Computed values

GeS (R3m), sheet, 3 layers / rev-vdW-DF2 / theoretical VBM–CBM gap 0.62 eV; vs observed: GeS (Pnma): band gap 1.6 eV (nanostructure, 60 layers, absorption edge)
(110) diamond-cubic germanium surface (Fd-3m), slab thickness 4.0 Å, H-passivated / PBEsol / theoretical VBM–CBM gap 1.79 eV
ZrO2 (Pca21), (100) surface, 7.9 Å film / PW91 / theoretical VBM–CBM gap 3.65 eV; vs observed: bulk ZrO2 (phase not stated): band gap 5.8 eV
(100) B3Al2As5 surface (C2), film 4.1 angstroms in thickness / HSE06@PBE / theoretical VBM–CBM gap 0.73 eV